## Ag3NbS2TeSe in Cm, +1% biaxial strain in the (001) plane
hybrid DFT (HSE06) results
calculated smallest direct gap: 2.542 eV

## ScSn$_{2}$TaO$_{6}$ in #38
MS1 results
calculated smallest direct gap: 2.788 eV

## Fr2AgAsCl6 in Fm-3m, +2.4% biaxial strain in the (001) plane, other dimensions held
hybrid DFT (HSE06) results
calculated smallest direct gap: 3.280 eV

## H2AlCl5 in P1
DD-r²SCANH results
calculated smallest direct gap: 9.191 eV

## ZnGaNO in #26
hybrid DFT (HSE06) results
calculated smallest direct gap: 2.645 eV

## Mg$_{3}$ZnO$_{4}$ in #221, ε_[111] = -3%, uniaxial
QSGW results
calculated smallest direct gap: 7.244 eV

## Ca2PN3 in Cmc21
M06-2X results
calculated smallest direct gap: 6.081 eV

## BiSbV$_{2}$O$_{8}$ in #3
HISS+SOC results
calculated smallest direct gap: 3.869 eV

## ZrO2 in P42/nmc
HSE12 results
calculated smallest direct gap: 6.307 eV
measured: ZrO2 (tetragonal, P42/nmc): smallest direct gap = 5.87 eV (film, nanostructure, 5 nm layers in Al2O3 nanolaminate, Al2O3 absorption subtracted, optical transmission and reflection)

## LuNbO$_{4}$ in #13
hybrid DFT (HSE06) results
calculated smallest direct gap: 5.222 eV

## Cd$_{2}$SnO$_{4}$ in #55, ε_[001] = +0.75%, uniaxial
DD-RSH-CAM results
calculated smallest direct gap: 3.126 eV

## Lu$_{3}$ScC$_{2}$F$_{4}$ in #8
r²SCAN+D3(BJ) results
calculated smallest direct gap: 1.291 eV

## AlGa$_{3}$TiO$_{8}$ in #8, at 5 GPa
AM05 results
calculated smallest direct gap: 2.648 eV

## Al$_{3}$P$_{2}$As in #21, at 3 GPa
r²SCAN0 results
calculated smallest direct gap: 2.959 eV

## GaAl$_{2}$P$_{3}$ in #156, at 0.5 GPa
HSEsol results
calculated smallest direct gap: 2.975 eV

## Mg$_{2}$ZnN$_{2}$ in #139
vdW-DF-C09 results
calculated smallest direct gap: 0.462 eV

## InGaZnO$_{4}$ in #160, ε_[0001] = -2%, uniaxial
r²SCAN+D4 results
calculated smallest direct gap: 1.865 eV
measured: unstrained InGaZnO4 (R-3m): band gap = 3.27 eV (powder, optical gap)

## Mg$_{2}$HgZn$_{2}$Se$_{5}$ in #160, using the Mg$_{2}$HgZn$_{2}$S$_{5}$ cell parameters
vdW-DF3-opt2 results
calculated smallest direct gap: 0.823 eV

## In$_{2}$GaAlSe$_{4}$ in #5, biaxially strained by +4.5% in the (001) plane
hybrid DFT (HSE06) results
calculated smallest direct gap: 2.244 eV

## ZnIn$_{2}$SiO$_{6}$ in #146
MVS results
calculated smallest direct gap: 3.163 eV

## MgZnO$_{2}$ in #160, biaxially strained by +2% in the (0001) plane
HSE06@PBE results
calculated smallest direct gap: 3.385 eV
measured: MgZnO2 (alloy, P63mc): band gap = 4.5 eV (film)

## Na$_{2}$SnTeO$_{6}$ in #146, ε_[0001] = -1%, uniaxial
DD-RSH-CAM results
calculated smallest direct gap: 6.635 eV

## Sr$_{2}$Se$_{3}$ in #109, at 3 GPa
BLYP results
calculated smallest direct gap: 0.264 eV

## BiSbTe$_{2}$Br$_{2}$ in #6
rVV10 results
calculated smallest direct gap: 0.735 eV